Calculated properties

formula & space group & system & method & remark & computed bandgap [eV] & experiment \\
\hline
CdPb3SSe3 & Imm2, No. 44 & Imm2 chemical order, 50% hetero-pairs & M06 & - & 1.32 & - \\
Cs2TlCl3 & Immm & on the lattice of Cs2TlBr3 & CAM-B3LYP & - & 7.90 & - \\
C4H9N & P2_1/c, No. 14 & +2.25% shear deformation between [100] and [010] & HSE06+D3 & doubtful: the cell may not be fully relaxed & 5.61 & - \\
La2Ni4Sb2CN & C2/m, No. 12 & ε = +1.5% along [010], all other strain components zero & DFT (r2SCAN) & - & 0.00 & - \\
Ti2Cu3 & P4/nmm & +1.2% biaxial strain in the (001) plane & hybrid DFT (HSE06) & - & 0.00 & - \\
Ga4BP5 & I-4m2, No. 119 & - & hybrid DFT (HSE06) & - & 1.42 & - \\
Fe2PdNi5 & Pbam & +1% biaxial strain in the (001) plane, other dimensions held & DFT-PBEsol & - & 0.00 & - \\
Co3Pd & P6_3/mmc, No. 194 & ↑↓↑↓ spin stacking of (0001) planes & v2-sregTM & - & 0.00 & - \\
H6VO3F3 & R3m & at 3 GPa & hybrid DFT (HSE06) & doubtful & 3.46 & - \\
MgZn3Te4 & P-4m2, No. 115 & - & DFT (LDA) & - & 1.46 & MgZn3Te4 (alloy, F-43m): band gap = 2.4 eV (UV-vis-NIR transmittance) \\
CoNb2O6 & P4_2/mnm, No. 136 & - & GW (G0W0@r²SCAN) & - & 2.00 & - \\
bismuthinite (Bi2S3) & Pnma & at 4 GPa & r²SCAN+D3(BJ) & - & 1.37 & Bi2S3 (Pnma) at ambient pressure: band gap = 1.3 eV (direct) \\
OsO3 & P6/mmm, No. 191 & - & HISS & - & 0.00 & - \\
Hf3SSe3Te2 & P3m1, No. 156 & - & HSE06+D3(BJ) & - & 0.00 & - \\
K5AuCl4 & C2/m, No. 12 & - & HSE03 & - & 3.75 & - \\
Ge3Si3N8 & R3 & +3% uniaxial strain along [0001] & GW (G0W0@r²SCAN) & - & 4.74 & - \\
Na2Pt4SeS5 & Cm, No. 8 & - & hybrid DFT (HSE06) & - & 1.84 & - \\
MnGeSe4 & C2/m, No. 12 & - & hybrid DFT (HSE06) & - & 0.00 & - \\
Ti2ZrPd4Ge2Si2 & Immm, No. 71 & - & hybrid DFT (HSE06) & - & 0.00 & - \\
NiGaSi2O6 & R3, No. 146 & - & PBEsol+SOC & - & 0.00 & - \\
InAl2P3 & C2/m & - & optB86b-vdW & - & 0.57 & - \\
HfSc2PdCu2Zn3 & Amm2, No. 38 & (001) biaxial strain, ε = +1.5% & DFT-PBEsol & - & 0.00 & - \\
YTi2Ir2 & I4/mmm, No. 139 & - & hybrid DFT (HSE06) & - & 0.00 & - \\
MgSc3Ni2 & P4/mmm, No. 123 & - & hybrid DFT (HSE06) & - & 0.00 & - \\
Mg2Hg2SSe3 & R3m & - & r²SCAN+rVV10 & - & 0.41 & - \\
C8H6N2O2S4 & P-1, No. 2 & pressure: 1 GPa & r²SCAN+D3(BJ) & doubtful: the cell isn't fully relaxed & 1.16 & - \\
Hf2S3Te & C2/m, No. 12 & - & r²SCAN+D3(BJ) & - & 0.16 & - \\
A-type Y2O3 & - & - & GLLB-SC & - & 7.54 & Y2O3 (bixbyite, Ia-3): band gap = 5.5 eV \\
C2N2S2Se & Pnma, No. 62 & pressure: 1 GPa & HSE06+D3(BJ) & - & 3.08 & - \\
BN & Fmm2, No. 42 & - & DFT (LDA) & - & 3.31 & BN (hexagonal, P63/mmc): band gap = 5.96 eV (indirect) \\
C4H24Cl2N8NiO8Se4 & P-1, No. 2 & using the C4H24Cl2N8NiO8S4 cell parameters & PBEsol+DMFT & - & 3.10 & - \\
Ce2N2Cl5 & Cmmm & at 4 GPa & DFT (LDA) & - & 0.00 & - \\